Simulation summary

compound	space group	system	theory	remark	result	observed
HfSSe	#156	neutral Se self-interstitial, +1.5% biaxial strain in the (0001) plane, 27-atom supercell	PBE+D3(BJ)	-	maximum host-atom displacement 1.181 Å	-
Ti₂BC	#11	-	PET-OMat-S (machine-learned potential)	-	ΔEf -0.77 eV/atom	-
Fe₂CoNi	#123	(110) surface, d_slab = 4.1 Å	MACE-MPA-0 (machine-learned potential)	-	γ_surf 1.94 J/m²	-
MoAl₅	#182	neutral Al monovacancy (site 2 of 3), 48-atom simulation cell, Mo-rich chemical potentials	r2SCAN meta-GGA	doubtful	ΔEf 1.70 eV	-
cesium hexafluoroantimonate (CsSbF₆)	#148	-	HSE06@PBE	-	calculated smallest valence-to-conduction band gap at the same k-point 7.929 eV	-
arsenic triiodide (AsI₃)	#148	-	r²SCAN+rVV10	-	volume per atom 37.9 A^3/atom	volume 40.19 Å³/atom (diffraction)
Li₂Sr₂CTe	#31	-	HSE06@PBE	-	calculated band gap 1.18 eV	-
γ-TiCu	#129	(001) surface, d_slab = 11.7 Å	DFT (PBEsol)	-	work function Φ 4.26 eV	-
ordered Ga₀.₆Al₀.₄P	#160	(11-20) surface, d_slab = 5.8 Å	DFT (PBE)	-	avg. NN distance rNN 2.357 Å; slab thickness between the outermost nuclei 4.312 Å; smallest interatomic separation 2.337 Å	-
C40 niobium disilicide	#180	-	rev-vdW-DF2	-	electronic DOS in a window of about ±0.4 eV centered on the Fermi energy 0.319 states/eV per atom	-
β-GaAlO₃	#12	(100) surface, d_slab = 5.9 Å	PET-OMat-S (machine-learned potential)	-	γ_surf 0.59 J/m²	-
zinc-blende GaSb	F-43m	(110) surface, 13.0 Å film	PBEsol+D3(BJ)	-	ionization energy 4.40 eV	ionisation energy 4.76 eV (single crystal, (110) face, photoelectric threshold)
ordered ZnSe₀.₅Te₀.₂₅S₀.₂₅	#121	-	SevenNet-l3i5 (machine-learned potential)	-	ΔEf -0.66 eV/atom	-
Fe₂AsCl	#99	nanosheet, 3-layer	rev-vdW-DF2	-	magnetic moment 1.15 μB per atom	-
4H-silicon carbide	#186	(10-10) surface, H-passivated thin film, t = 10.7 Å	MS2	-	ionization energy 5.29 eV	-
GeSb₂SeTe₃	#160	nanosheet, 2-layer	DFT (PBE)	-	ionization energy 4.72 eV	-
indium bismuthide (InBi)	#129	(001) surface, d_slab = 14.7 Å	revPBE	-	work function Φ 4.25 eV	-
CoNiBr4	P2/m	-	rev-vdW-DF2	-	largest local magnetic moment (spin contribution) 2.376 μB	-
Hf₅ZrN₆	#189	-	r2SCAN meta-GGA	-	calculated band gap 0.00 eV	-
aluminum selenide (Al₂Se₃)	#9	(010) surface, d_slab = 6.7 Å	SCAN	-	ionization energy 6.15 eV	-
BiSbI6	R3	-	PBE+D3(BJ)	-	bulk modulus K 12 GPa	-
YInScAlO₆	#146	Sn atom occupying an Al lattice site, 1-in-4 replacement	SevenNet-l3i5 (machine-learned potential)	-	substitution energy 4.41 eV	-
ordered YSc₀.₅Al₀.₅N₂	#160	-	PBE0	-	calculated widest gap in the density of states around EF 1.597 eV; calculated ε(lowest unoccupied) − ε(highest occupied) 1.597 eV	-
Bi₂Sb₄Te₉	#8	-	r²SCAN+D3(BJ)	-	ΔEf -0.18 eV/atom	-
ordered Ga₀.₆Al₀.₄P₀.₆As₀.₄	#160	-	PET-OMat-S (machine-learned potential)	-	volume per atom 22.0 A^3/atom	-
rock-salt sodium hydride	-	(001) surface, d_slab = 12.0 Å	r2SCAN meta-GGA	-	γ_surf 0.25 J/m²	-
ordered Zr₀.₅Ti₀.₅PCl	-	Bi atom occupying a Ti lattice site in a sheet, 1-in-6 replacement	r2SCAN meta-GGA	-	substitution energy 3.00 eV	-
ordered Cd₀.₂₅Hg₀.₇₅Te	#25	neutral Cd-on-Hg antisite defect (site 1 of 4), 32 atoms per supercell, pure elements as reference	PET-OMAD-S (machine-learned potential)	-	ΔEf -0.48 eV	-
Mn₄Co₂CuAuAl₈	#69	-	DFT (PBEsol)	-	calculated density 6.649 g/cm^3; avg. NN distance rNN 2.517 Å; cell length a 5.638 Å; cell length b 11.24 Å; lattice parameter c 12.83 Å; average distance between Au and its 12 nearest neighbours 2.677 Å	-
Hf4Ti4C5	C2/m	-	WC	-	electronic DOS in a window of about ±0.4 eV centered on the Fermi energy 0.476 states/eV per atom	-
ordered SnSe₀.₅Te₀.₅	#166	-	PBE+SOC	doubtful: it includes the strain energy of another functional's geometry	ΔEf -0.34 eV/atom	-
InSb₃Se₃Te₃	#8	nanosheet, 1 ML	r²SCAN+D4	doubtful	ionization energy 5.49 eV	-